First-principles data

Crystal  Space group  Case  Functional  Remark  Result  measured
HfMoN2  P-6m2, no. 187  +1.2% biaxial strain in the (11-20) plane  DFT (PBE)  -  strain along the (11-20) plane normal -0.781 %  -
TiSn3S8  -  two-dimensional crystal, on the lattice of ZrSn3S8  DFT (PBEsol)  -  theoretical direct band gap 0.954 eV  -
Cr3Pt  P6_3/mmc, no. 194  -  PET-OMat-S (machine-learned potential)  -  E_f -0.01 eV/atom  -
In5GaN6  P3m1, no. 156  -0.5% uniaxial strain along [0001]  PET-MAD-S 1.6 (machine-learned potential)  -  strain energy per atom 0.217 meV atom⁻¹; tension-positive uniaxial stress -0.953 GPa  -
Li3Co2NiO6  C2/m, no. 12  +0.8% biaxial strain in the (001) plane  DFT (PBEsol)  doubtful  electronic density of states near the Fermi level (within about 0.4 eV) 0.435 states/eV per atom  -
Rh2NiCu2  Immm, no. 71  -  SevenNet-0 (machine-learned potential)  without LO-TO splitting  maximum zone-center phonon frequency (no LO-TO splitting) 228 cm⁻¹  -
SrAl4  I4/mmm, no. 139  -  LDA (VWN)  -  theoretical band gap 0.00 eV  -
ordered Ga1.5Al0.5O3  Cm, no. 8  -  DFT (PBEsol)  -  shortest O nearest-neighbour distance 1.835 Å; distance from O to its farthest first-shell neighbor 2.067 Å  -
cubic BaTiO3  Pm-3m  -  DFT (PBE)  doubtful  directionally averaged hole effective mass (harmonic mean) 1.173 m_e  -
ordered HgSe0.5Te0.5  P3m1, no. 156  -  WC  -  mean atomic volume 31.9 Å³/atom  -
SiTe2  P-3m1  on the lattice of VTe2  HSE06 hybrid DFT  -  theoretical band gap 0.00 eV  -
calcite-type VBO3  R-3c  -  DFT (PBE)  -  electronic density of states near the Fermi level (within about 0.2 eV) 0.393 states/eV per atom; spin polarization near the Fermi level 100 %; maximum local spin moment 1.907 μ_B  -
TiN  -  -0.75% biaxial strain in the (001) plane  DFT (PBE)  -  mean atomic volume 9.5 Å³/atom  unstrained TiN (Fm-3m): volume 9.49 Å³/atom (diffraction)
PtPdS4  -  two-dimensional crystal  DFT (PBE)  doubtful  directionally averaged hole effective mass (harmonic mean) 0.900 m_e  -
AlPS4  I222, no. 23  +0.8% biaxial strain in the (001) plane  r2SCAN+D3(BJ)  -  mean atomic volume 24.3 Å³/atom  unstrained AlPS4 (P222): volume 23.99 Å³/atom (diffraction)
Na2Mn2AsSb  P4mm, no. 99  -  PET-OMat-S (machine-learned potential)  doubtful: it relaxed to a cell whose proportions differ from the given one's by over 8%  E_f -0.20 eV/atom  -
ScGdO3  P3m1, no. 156  -  MACE-MPA-0 (machine-learned potential)  -  wavenumber of the lowest-lying optical phonon at the Brillouin zone centre (negative if imaginary) 134.5 cm⁻¹  -
BN  -  sheet  HSE06 hybrid DFT  -  theoretical band gap 5.63 eV  -
HfZrTa2S8  P2/m  -  DFT (PBE)  doubtful: it includes the strain energy of another functional's geometry  E_f -1.32 eV/atom  -
Ge2ZrSnO6  P4/mmm, no. 123  -  DFT (PBE)  -  E_f -1.49 eV/atom  -
BiVSe4  P-6m2, no. 187  -  PBE+D3(BJ)  -  net spin moment 0.17 μB/atom  -
Sc2InGaO6  R3, no. 146  -  r2SCAN meta-GGA  -  theoretical band gap 3.94 eV  -
Na2Fe3TaO8  C2/m  -  PBE+U  -  a 10.84 Å; lattice parameter b 6.235 Å; c lattice constant 6.267 Å; lattice parameter β (conventional cell) 125.2 deg  -
ZrPt3Se8  C2/m, no. 12  +3% uniaxial strain along [001]  PBE+D3(BJ)  -  mean atomic volume 21.4 Å³/atom  -